When trigonal Ni5Te8 (P-3m1) is calculated with PBE, the N(E) within ~0.4 eV of EF is 0.606 states/eV per atom. When trigonal ordered NbWS2.5Se1.5 (P3m1) is calculated with PBE+D3(BJ), the a-axis lattice constant is 3.268 Å, the cell length c is 24.54 Å, the theoretical density is 6.954 g/cm^3 and the average nearest-neighbor distance ⟨dNN⟩ is 2.467 Å. We ran r²SCAN on Mn5CdO8 (F222) and found that its net magnetic moment μ is 0.4 μB per atom. When orthorhombic ordered Hf0.25Ti0.75Si (Pmc2_1) is calculated with PET-OMAD-S (machine-learned potential), the total energy with respect to the P21/m-ordered phase is 3.757 meV per atom. We ran MACE-MPA-0 (machine-learned potential) on K5Sr2Sb3 (I4/mmm) and found that its wavenumber of the lowest-lying optical phonon at the Brillouin zone centre (negative if imaginary) is 35.09 1/cm. We ran PBE on a nanosheet of SnMoTe4 and found that its work function φ is 4.8 eV. When cubic WO3 (+1% equibiaxial strain in (001)) is calculated with AM05, the E_strain is 5.415 meV per atom and the mean biaxial stress (tension positive) is 6.536 GPa. We ran PBEsol on tetragonal K3Cl2Br (I4/mmm) and found that its heat of formation is -1.9 eV atom⁻¹. When cristobalite-like BPO4 is calculated with PBEsol, the a-axis lattice constant is 4.385 Å, the cell length c is 6.674 Å, the theoretical density is 2.738 g/cm^3, the average nearest-neighbor distance ⟨dNN⟩ is 1.478 Å, the distance from boron to the closest atom in its first coordination shell is 1.466 Å and the distance from boron to the furthest atom in its first coordination sphere is 1.466 Å. Experimentally, it has a = 4.341, c = 6.653 Å (H0_7) and a density of 2.76 g/cm³ (high-cristobalite type, flotation). We ran PET-OMat-S (machine-learned potential) on tetragonal Fe (I4/mmm) and found that its cell volume per atom is 11 Å³/atom. Measurements on Fe (Im-3m) find a volume of 11.73 Å³/atom (diffraction). We ran LDA on trigonal LaYO3 (P-3m1) and found that its calculated minimum direct band gap is 3.765 eV. We ran PBE on monoclinic LaScTa2O8 (C2) (same cell size and shape as LaYTa2O8) (remark: doubtful) and found that its harmonic average of the effective mass of holes over crystal directions is 2.086 mₑ. We ran PBE on a sheet of V2Cl3Br3 and found that its net magnetic moment μ is 0.5 μB per atom. When α-HFeO2 (+1% equibiaxial strain in (010)) is calculated with WC, the calculated energy gap is 0.4 eV. When hexagonal ZnBC (P-6m2) is calculated with MACE-MPA-0 (machine-learned potential), the cell volume per atom is 12 Å³/atom. When NiAs-type MnAs is calculated with optB88-vdW, the net magnetic moment μ is 1.3 μB per atom. Experimentally, it has a saturation moment per atom of 1.725 μB (hexagonal NiAs-type, 4.2 K). We ran PET-OMat-S (machine-learned potential) on Sn6SbAs3 (R-3m) (remark: without LO-TO splitting) and found that its ω_max(Γ) is 118 1/cm. We ran HSE06@PBE on a sheet of In2SeS (-1.5% biaxial strain in its plane) and found that its calculated energy gap is 2.8 eV. We ran PBE on rock-salt AgCl (Fm-3m) (+0.8% uniaxial strain along [001]) and found that its cell volume per atom is 22 Å³/atom. When unstrained AgCl (Fm-3m) is measured, the volume is 21.33 Å³/atom (diffraction). When wurtzite BeTe (-0.75% uniaxial deformation along [11-20]) is calculated with PBEsol, the wavenumber of the lowest-lying optical phonon at the Brillouin zone centre (negative if imaginary) is 65.30 1/cm and the average electronic part of the relative permittivity is 7.506. Experiment gives unstrained BeTe (zinc blende, F-43m) an electronic permittivity of 7 (298 K, infrared reflection). When tetragonal Mo2N (I4_1/amd) (+2% equibiaxial strain in (001)) is calculated with r²SCAN, the a-axis lattice constant is 4.348 Å, the cell length c is 7.770 Å, the theoretical density is 9.311 g/cm^3, the average nearest-neighbor distance ⟨dNN⟩ is 2.074 Å, the distance from nitrogen to the closest atom in its first coordination shell is 2.074 Å and the distance from nitrogen to the furthest atom in its first coordination sphere is 2.178 Å. Measurements on unstrained Mo2N (β, tetragonal, I41/amd) find a = 4.204 Å and a density of 9.3 g/cm³. We ran PET-OMAD-S (machine-learned potential) on Li6In5Al (P3m1) (at 5 GPa) and found that its cell volume per atom is 17 Å³/atom. When rhombohedral PbSiSe3 (R3m) (+1.6% equibiaxial strain in (0001)) is calculated with rev-vdW-DF2, the N(E) within ~0.2 eV of EF is 0.289 states/eV per atom, the E_strain is 2.113 meV per atom and the mean biaxial stress (tension positive) is 0.542 GPa. When TaSbO5 (P2/m) (+2.4% biaxial strain in the (001) plane) is calculated with PBE, the cell volume per atom is 14 Å³/atom. We ran r²SCAN on orthorhombic Rb2SnAs2 (Ibam) (same cell size and shape as Cs2SnAs2) and found that its average nearest-neighbor distance ⟨dNN⟩ is 3.100 Å and its average Rb-site bond length (10 nearest neighbors) is 3.942 Å. When zinc-blende SiGe (F-43m) (-0.8% biaxial strain in the (110) plane) is calculated with MS2, the cell volume per atom is 21 Å³/atom. We ran PET-MAD-S 1.6 (machine-learned potential) on orthorhombic KLiPdBr4 (Pmmm) (remark: without LO-TO splitting) and found that its ω_max(Γ) is 255 1/cm. When W2SiN (P4/mmm) is calculated with PET-OMat-S (machine-learned potential), the cell volume per atom is 13 Å³/atom. We ran PBEsol on cochromite (CoCr2O4) and found that its largest local magnetic moment (spin contribution) is 2.290 μB. We ran LDA on hexagonal Ba2AgAuBi2 (P-6m2) and found that its a-axis lattice constant is 4.851 Å, its cell length c is 9.040 Å, its theoretical density is 8.991 g/cm^3 and its average nearest-neighbor distance ⟨dNN⟩ is 3.064 Å. When rhombohedral Cs4PbCTe (R3m) is calculated with PET-OMat-S+D3(BJ) (machine-learned potential), the cell volume per atom is 53 Å³/atom. We ran rSCAN on ScHf5 (P-62m) (remark: doubtful: it includes the strain energy of another functional's geometry) and found that its heat of formation is 0.0 eV atom⁻¹.